First-principles data

GFN1-xTB (tight binding) predicts that zincblende AlP has a mean atomic volume of 21.5 Å3/atom.

MACE-MPA-0 (machine-learned potential) gives TiFeO3 in No. 161 (biaxially strained by -0.5% in the (0001) plane) a mean atomic volume of 11.0 Å3/atom. Experimentally, unstrained TiFeO3 (R-3) has a volume of 10.53 Å³/atom (diffraction).